Calculated properties

* BaZrO3 (I4/mcm), +3% shear strain between [110] and [001]: DFT-r2SCAN minimum optical phonon frequency ω$_{min}$ at the Γ point (imaginary modes negative) 37.48 1/cm, orientationally averaged electronic relative permittivity ε$_{r}$,∞ 4.490, mean long-wavelength refractive index 2.119 [measured: unstrained BaZrO3 (Pm-3m): electronic permittivity 4]
* tetragonal Cs$_{2}$TeCl$_{4}$I$_{2}$ (I4/mmm, tetragonal), at 3 gigapascals: DFT-HSE06 theoretical minimum direct energy gap 2.294 eV
* rhombohedral LaFeO$_{3}$, +1.2% (0001) biaxial strain: DFT-PBEsol (remark: doubtful) average volume per atom 11 A^3/atom [measured: unstrained LaFeO3 (Pnma): volume 12.14 Å³/atom (275 K, diffraction)]
* NaLi2MoF6 (R-3), -1.5% uniaxial strain along [0001]: LC-ωPBE (remark: without LO-TO splitting) ω$_{max}$(Γ) 538 1/cm
* tetragonal Cs$_{2}$ZnF$_{5}$ (P4/mmm, tetragonal), +1% (001) biaxial strain: DFT-r2SCAN average volume per atom 22 A^3/atom
* trigonal Rh$_{2}$CuAl$_{3}$ (P3m1, trigonal): DFT-HSE06 formation energy from the elements -0.4 eV per atom
* GaAlNP (P3m1), +3% uniaxial strain along [0001]: DFT-PBEsol elastic strain energy 9.986 meV/atom, uniaxial stress (tension positive) 6.937 GPa
* rhombohedral BeCd$_{2}$ZnSe$_{4}$ (R3m, rhombohedral): DFT-PBEsol second-order elastic constant C$_{13}$ 40.83 GPa, second-order elastic constant C$_{33}$ 119.0 GPa, second-order elastic constant C$_{44}$ 17.72 GPa, Voigt-Reuss-Hill Poisson ratio ν$_{VRH}$ 0.340, polycrystalline longitudinal sound velocity 3.997 km/s, transverse acoustic velocity v$_{T}$ in polycrystalline form 1.966 km/s
* rhombohedral ordered CdPbSe$_{0.5}$Te$_{1.5}$ (R3m, rhombohedral): DFT-r2SCAN crystal density 5.849 g/cm3, mean nearest-neighbour (NN) spacing 2.880 Å, lattice constant a 4.631 Å, lattice parameter c 50.49 Å, mean Pb-site bond distance (CN = 4) 3.090 Å
* trigonal ordered Cd$_{0.5}$Hg$_{0.5}$BeTe$_{2}$ (P3m1, trigonal): DFT-PBEsol (remark: without LO-TO splitting) ω$_{max}$(Γ) 479 1/cm
* LaSc2Al3N6 (P3m1): DFT (LDA) near-Fermi-level density of states (DOS, window half-width ≈ 0.4 eV) 0.219 states/eV per atom
* trigonal MgGeTeO$_{6}$ (P312, trigonal): DFT-PBEsol theoretical minimum direct energy gap 2.767 eV
* trigonal Sb$_{2}$GaN$_{2}$As (P3m1, trigonal): PET-OMat-S (machine-learned potential) second-order elastic constant C$_{44}$ 25.49 GPa, Voigt-Reuss-Hill Poisson ratio ν$_{VRH}$ 0.388, polycrystalline longitudinal sound velocity 3.850 km/s, transverse acoustic velocity v$_{T}$ in polycrystalline form 1.648 km/s, elastic Debye temperature θ$_{D}$ 205.9 K
* trigonal WMoCuAl$_{9}$ (P312, trigonal): MACE-MPA-0 (machine-learned potential) second-order elastic constant C$_{44}$ 77.86 GPa, Voigt-Reuss-Hill Poisson ratio ν$_{VRH}$ 0.290, polycrystalline longitudinal sound velocity 6.611 km/s, transverse acoustic velocity v$_{T}$ in polycrystalline form 3.593 km/s, elastic Debye temperature θ$_{D}$ 485.7 K
* orthorhombic TiAu$_{5}$ (Cmmm, orthorhombic), at 15 gigapascals: DFT (LDA) total magnetic moment per atom 0.1 μ_B/atom
* orthorhombic TaNbCN (Pmma, orthorhombic): AM05 near-Fermi-level density of states (DOS, window half-width ≈ 0.2 eV) 0.441 states/eV per atom